Calculated properties

* orthorhombic ZrHfSnBaO₆ in Fmm2: MACE-MPA-0+D3(BJ) (machine-learned potential) ΔE_f -3.1 eV/atom
* rhombohedral Al₂NP in R3̄m, Ge substituting for P (Ge_P), 1 in 7: PBE substitutional energy 1.0 eV
* (112̄0) rhombohedral Ag-Al compound AgAl surface in R3̄m, 5.8 Å film: EAM (force field) surface energy per unit area 1.1 J m-2
* TiSi in Cmmm, (100) surface, 5.4 Å film: LDA calculated band gap E_g 0.0 eV [experiment: bulk TiSi (Pnma): band gap = 0 eV (metallic, no gap)]
* trigonal niobium vanadium carbide (NbVC) in P3m1: r2SCAN a-axis lattice constant 3.018 Å, length of lattice vector c 4.754 Å
* SrPd2As2 in I4/mmm, (100) surface, 4.4 Å film: PBEsol surface energy per unit area 0.8 J m-2
* rhombohedral InSb₃Te₆ in R3m, As substituting for Te (As_Te) (site 2 of 6), 1 in 24: PBE+D3(BJ) substitutional energy 0.5 eV
* alpha-caesium tin iodide in Pm3̄m: PET-OMAD-S (machine-learned potential) volume 46 Å^3/atom [experiment: CsSnI3 (Pnma): volume = 43.59 Å³/atom (300 K, diffraction)]